First-principles data

crystal; space group; method; remark; result; expt.
rock salt lithium chloride; -; r²SCAN+D3; -; lattice constant a 5.061 Å; a = 5.13 Å (cF8)
strontium nitrate; Pa-3; B3LYP; -; electronic permittivity 2.34; electronic permittivity 2.46
TlSe-type thallium indium ditelluride; -; SCAN; -; formation energy -0.41 eV/atom; -
rock salt cobalt(II) oxide; Fm-3m; HSEsol; without LO-TO splitting; highest zone-center phonon frequency 367 cm-1; highest zone-centre phonon 363.1 cm⁻¹ (distorted rocksalt, antiferromagnetic, single crystal, 8 K, infrared reflectivity)
indium hydroxide; R-3; HSEsol; -; "lattice constant a 11.184 Å; lattice constant c 6.783 Å"; -
wurtzite-derived zinc silicon nitride; -; B3LYP; -; "lattice constant a 5.278 Å; lattice constant b 6.310 Å; lattice constant c 5.059 Å"; a = 5.246, b = 6.28, c = 5.022 Å (powder XRD, on the paper's own axes)
perovskite BaZrS3; Pnma; vdW-DF2; -; formation energy -2.06 eV/atom; -
spinel zinc ferrite; Fd-3m; LDA; without LO-TO splitting; highest zone-center phonon frequency 711 cm-1; highest zone-centre phonon 647 cm⁻¹ (spinel, 300 K, Raman spectroscopy)
InZr2C MAX phase; P63/mmc; HSE06+D3; -; "isotropic shear modulus 103 GPa; isotropic Young's modulus 250 GPa; isotropic Poisson's ratio 0.209; elastic constant C11 298 GPa; elastic constant C12 71.9 GPa; elastic constant C13 70.4 GPa"; -
zinc blende ZnTe; -; LAK; -; "elastic constant C33 66.9 GPa; elastic constant C44 33.7 GPa; elastic constant C66 33.7 GPa"; C44 31.2 GPa (cubic)
rock salt tin telluride; -; B3LYP; -; lattice constant a 6.532 Å; a = 6.298 Å (cubic)
ZnEu2Ge2OS6; P-421m; AM05; in its own antiferromagnetic order; net magnetic moment 0.00 μB/atom; -